PBEsol+DMFT gives the (110) surface of FeRhPdZn (space group F-43m) (4.2 Å film) a calculated band gap of 0.00 eV.

r2SCAN+rVV10 gives the (110) surface of Cr3Pd7 (space group C2/m) (14.9 Å film) (remark: not the ground state) a calculated band gap of 0.00 eV.

HSE06 predicts that a (110) slab of Ca5RhPd4 (space group P4/mmm, No. 123) (9.9-Å-thick slab) has a calculated band gap of 0.00 eV.

r2SCAN+D4 predicts that BeMg2TeSeS (space group Cm, No. 8) has a calculated band gap of 2.50 eV.

PBEsol gives a slab model of the (110) surface of BaCaZn (thickness of about 11 Å, with substitution of the outermost Ba by Eu) a calculated band gap of 0.00 eV.

HSE06 predicts that a (110) slab of Ag2CuIn4 (space group C2/m, No. 12) (8.1-Å-thick slab) has a calculated band gap of 0.00 eV.

HSE06 gives Ti2IrSi2 (space group C2/m) a calculated band gap of 0.00 eV.

HSE06 gives Ga2AlInP3As (space group Cm, No. 8) a calculated band gap of 1.97 eV.

HSE06+D3(BJ) gives a sheet of Hf4VS8Se2 (space group Cm) (2 layers) a calculated band gap of 0.85 eV.

HSE06 predicts that the (101) surface of scheelite-type YVO4 (space group I41/a) (4.6 Å film) has a calculated band gap of 5.12 eV. Measurements on YVO4 (I41/amd) find an optical gap of 3.78 eV (at an unstated temperature, by optical absorption, on a single crystal).

LDA gives NiAg6Zn (space group P4/mmm, No. 123) a calculated band gap of 0.00 eV.

GAM gives a (101) slab of silver mercury iodide (Ag2HgI4) (space group I-42m, No. 121) (11.3-Å-thick slab) a calculated band gap of 1.82 eV. Experimentally, Ag2HgI4 (I-4) has a band gap of 2.45 eV (nanostructure, diffuse reflectance).

r²SCAN predicts that the (100) surface of TaAs2 (space group I4/mmm) (10.2 Å film) has a calculated band gap of 0.00 eV.

r²SCAN predicts that SrSn5 (space group Immm) has a calculated band gap of 0.00 eV.

WC gives ErPd2Sn (space group Fm-3m, No. 225) a calculated band gap of 0.00 eV. In experiments on it, the band gap is 0 eV (a metal, no gap).

LDA gives K6O2Se (space group P-31m, No. 162) a calculated band gap of 0.83 eV.

HSE06 gives Rb2CuAgZn2S4 (space group C2/m) a calculated band gap of 3.14 eV.

MS-B86bl predicts that a (11-20) slab of MgLaAg2 (space group P6_3/mmc, No. 194) (9.6-Å-thick slab) has a calculated band gap of 0.00 eV.

PBEsol gives a (110) slab of WMoGe2Si2 (space group P4/mmm, No. 123) (4.6-Å-thick slab) a calculated band gap of 0.00 eV.

LDA predicts that Sc3Ga5N8 (space group I-4m2, No. 119) has a calculated band gap of 2.27 eV.

PBEsol predicts that CoPdNi4 (space group P4mm, No. 99) has a calculated band gap of 0.00 eV.

HISS gives Sc2PSb (space group P4/mmm) a calculated band gap of 0.00 eV.

rVV10 predicts that a (010) film of TlF (about 9 Å thick, with In for the outermost Tl) has a calculated band gap of 2.24 eV.

HSE03+SOC predicts that Ta3B4 (space group Immm, No. 71) has a calculated band gap of 0.00 eV.

HSE06 predicts that a (10-10) slab of pentacopper silicide (Cu5Si) (space group P-62m, No. 189) (11.4-Å-thick slab) has a calculated band gap of 0.00 eV.

HSE06 gives Cu3NiSe4 (space group P-43m, No. 215) a calculated band gap of 0.00 eV.

HSE06 predicts that a (001) slab of indium niobate (InNbO4) (space group C2/m, No. 12) (13.3-Å-thick slab) has a calculated band gap of 4.41 eV.

HISS predicts that TiNbMo4Ru2 (space group R-3m) has a calculated band gap of 0.00 eV.

r²SCAN gives a (110) slab of AuCu2 (space group I4/mmm, No. 139) (10.8-Å-thick slab) a calculated band gap of 0.00 eV.

rev-vdW-DF2 gives Hf3ZrS8 (space group R-3m, No. 166) a calculated band gap of 0.79 eV.

HSE12s predicts that the (110) surface of MoRuAl (space group I4mm) (8.3 Å film) has a calculated band gap of 0.00 eV.

HISS gives a 2D sheet of ZrVSe4 (space group P2/m, No. 10) (number of layers: 1) a calculated band gap of 0.00 eV.